Simulation summary

r2SCAN+D3(BJ) run on wurtzite AlSb, -1.5% [0001] uniaxial strain finished: cell volume per atom = 29 Å³ per atom [experiment: unstrained AlSb (F-43m): volume 28.86 Å³/atom (diffraction)]
SevenNet-l3i5 (machine-learned potential) run on ordered Ge₀.₅Si₀.₅O₂ (space group C222₁) finished: cell volume per atom = 15 Å³ per atom